Simulation summary

Mg4Rh3Ni [R-3m, No. 166], Sn_Mg defect (next to 3 Ni and 5 Rh), 1-in-16 replacement by N12 → DOS within ~0.4 eV of E_F 0.504 states/eV per atom
BaCaZnP2(100) surface [Cmc2_1, No. 36], film 4.2 angstroms in thickness by optB88-vdW → theoretical min. direct gap 0.891 eV
VMoSi2Ge2 [Aem2] by HSE06 → theoretical band gap 0.00 eV
CaYAgIn [F-43m, No. 216] by r2SCAN+rVV10 → DOS within ~0.4 eV of E_F 0.481 states/eV per atom
ScNiAlO4 [Imma, No. 74], neutral V_O defect (4-fold site), 28-atom supercell by PBEsol (remark: not the ground state) → net spin magnetic moment per cell 7.917 μB, largest local magnetic moment (spin contribution) 1.550 μB
AgSbS2 [Pnma, No. 62] by PBEsol → lowest Γ-point phonon frequency excluding acoustic modes (imaginary reported as negative) 16.52 cm^-1
PrCu2Ge2 [I4/mmm] by r²SCAN → DOS within ~0.4 eV of E_F 0.471 states/eV per atom, DOS spin polarization near E_F 39.87 %, largest local magnetic moment (spin contribution) 1.962 μB; vs measured: ordered moment 2.53 μB (for Pr)
Ba3FeSb2O6(10-10) surface [P-3m1, No. 164], film 10.0 angstroms in thickness by vdW-DF (remark: not the ground state) → magnetic moment per atom 0.34 Bohr magnetons per atom
ScAgGa [P-6m2] by HSE12s → DOS within ~0.4 eV of E_F 0.500 states/eV per atom, Hill shear modulus 52.28 GPa, Hill Young's modulus E_H 131.1 GPa, elastic modulus C11 185.9 GPa, elastic modulus C12 65.20 GPa, elastic modulus C13 47.67 GPa
Sr2OSe [Cmcm, No. 63] by PBEsol → heat of formation -2.34 eV atom⁻¹
Ca6Zn5Ga [C2/m, No. 12], Mg_Zn defect (site 2 of 3), 1-in-15 replacement by PET-OMAD-S (machine-learned potential) → substitution energy 0.43 eV
Rh8Co [I4/mmm], (001) surface, 5.6 Å film by PBEsol (remark: not the ground state) → theoretical band gap 0.00 eV
Co4ZnGa3 [P4/mmm, No. 123], neutral V_Zn defect, 32-atom supercell by r²SCAN (remark: doubtful: the average over energy may be far from the value at the Fermi level itself, and can even change the other way) → DOS within ~0.4 eV of E_F 0.562 states/eV per atom
Pd2Se3 [Cmcm, No. 63], two-dimensional crystal, 3 layers thick by TASK → IP 4.82 eV
Co2Pt [Pnma], (100) surface, 7.7 Å film by HSE06 → theoretical band gap 0.00 eV
MgCu6O8 [Fm-3m] by r²SCAN → cell parameter a 8.990 Å
RaMgSbH [P3m1, No. 156] by HSE06 → theoretical band gap 2.32 eV
Cs2HfCl4Br2(110) surface [C2/m, No. 12], film 12.7 angstroms in thickness by HSE06 → theoretical band gap 5.09 eV
ScHfAu4(010) surface [C2/m, No. 12], film 5.3 angstroms in thickness by optB88-vdW → vacuum work function 4.41 eV
ZrSe2 [P6_3mc, No. 186], two-dimensional crystal, 1L nanosheet by r2SCAN+D3(BJ) → electron affinity (EA) 5.13 eV; vs measured: ZrSe2 (P-3m1): electron affinity 5.02 eV ((001) face, photoemission threshold minus known band gap)
NaSrLaF6 [P3, No. 143], O_F defect (next to 8 F, 1 La, 1 Na and 2 Sr), dopant: O, 8.33% by PBEsol → net spin magnetic moment per cell 1 μB, largest local magnetic moment (spin contribution) 0.873 μB
Ru2Co [P-6m2, No. 187] by BLYP → DOS within ~0.2 eV of E_F 1.025 states/eV per atom, DOS spin polarization near E_F -7.74 %, largest local magnetic moment (spin contribution) 1.084 μB
LaRhAsO(100) surface [P4/nmm, No. 129], film 8.2 angstroms in thickness by mBEEF → vacuum work function 3.70 eV
Ba4Mg3(101) surface [I4/mmm, No. 139], film 4.2 angstroms in thickness by r²SCAN → vacuum work function 2.41 eV